Calculations on Er5Pt3 (P63/mcm) with r2SCAN yield an atomic volume of 22.8 Å³/atom. With r2SCAN+rVV10, we obtain for C3H11AlOSi (C2/c) an atomic volume of 10.1 Å³/atom. Experiment gives it a volume of 10.78 Å³/atom (diffraction). Calculations on Sc4Bi3Se (Cmmm) with r2SCAN+rVV10 yield an atomic volume of 25.1 Å³/atom. Calculations on ordered Zr0.5Ti0.5Al (P4/mmm) with r2SCAN yield an atomic volume of 17.8 Å³/atom. With r2SCAN+rVV10, we obtain for C11H12N2O9 (P-1) an atomic volume of 8.9 Å³/atom. With r2SCAN, we obtain for Mg2Cu2Ge (C2/c) an atomic volume of 15.9 Å³/atom. With r2SCAN, we obtain for SrCa2LaIn4 (R-3m) an atomic volume of 30.3 Å³/atom. With r2SCAN+rVV10, we obtain for C12H16Cl2N2Si (P-1) an atomic volume of 9.8 Å³/atom. When it is measured, the volume is 10.39 Å³/atom (173 K, diffraction). Calculations on Ta4ZnGe (P4/mcc) with r2SCAN yield an atomic volume of 16.6 Å³/atom. With r2SCAN+rVV10, we obtain for BiIrTe (P21/c) an atomic volume of 24.3 Å³/atom. With r2SCAN+rVV10, we obtain for CsSb (P212121) an atomic volume of 46.3 Å³/atom. As measured, CsSb (P212121) has a volume of 46.16 Å³/atom (diffraction). Calculations on YAc3P2N6 (P-3m1) with r2SCAN yield an atomic volume of 16.6 Å³/atom. Calculations on YRhSb2 (P4/nmm) with r2SCAN yield an atomic volume of 23.0 Å³/atom. With r2SCAN, we obtain for Sn3O4 (Pbam) an atomic volume of 16.5 Å³/atom. Calculations on Ti3Al5 (P4/mmm) with r2SCAN yield an atomic volume of 15.8 Å³/atom. Calculations on K3Ti2TaO8 (P-3m1) with r2SCAN yield an atomic volume of 15.5 Å³/atom. With r2SCAN, we obtain for Sr6Os2ON6 (R-3) an atomic volume of 18.4 Å³/atom. With r2SCAN+U, we obtain for Sr2Mn(BO3)2 (R-3m) an atomic volume of 11.9 Å³/atom. With r2SCAN, we obtain for Cs3RbCd2Sn2 (Pm) an atomic volume of 45.7 Å³/atom. With r2SCAN, we obtain for Ti2CoIr (P4/mmm) an atomic volume of 14.1 Å³/atom. Calculations on Mg7In2 (P-31m) with r2SCAN yield an atomic volume of 22.8 Å³/atom. Calculations on Zr2IrGa2 (P4/mnc) with r2SCAN yield an atomic volume of 17.6 Å³/atom. Calculations on Ni2CoO2(BO3) (Pbam) with r2SCAN+U yield an atomic volume of 8.9 Å³/atom. Calculations on Cs2PaBr2Cl4 (C2/m) with r2SCAN+rVV10 yield an atomic volume of 33.8 Å³/atom. Calculations on Ba2In2Si3O10S (Pca21) with r2SCAN yield an atomic volume of 15.0 Å³/atom. With r2SCAN, we obtain for SrCu3Sn2 (C2/m) an atomic volume of 21.0 Å³/atom. With r2SCAN+rVV10, we obtain for C5H6N2OS (P21/c) an atomic volume of 9.9 Å³/atom. When C5H6N2OS (P21/c) is measured, the volume is 9.97 Å³/atom (90 K, diffraction). Calculations on LiAgF4 (C2/m) with r2SCAN yield an atomic volume of 12.2 Å³/atom. Calculations on C28H26N4O10S2 (P-1) with r2SCAN+rVV10 yield an atomic volume of 9.4 Å³/atom. With r2SCAN, we obtain for Y3Ni2Ir7 (R-3m) an atomic volume of 16.7 Å³/atom. With r2SCAN+rVV10, we obtain for Tl3U3PuTe8 (R-3m) an atomic volume of 37.2 Å³/atom. Calculations on Ru (P63/mmc) with r2SCAN yield an atomic volume of 13.5 Å³/atom.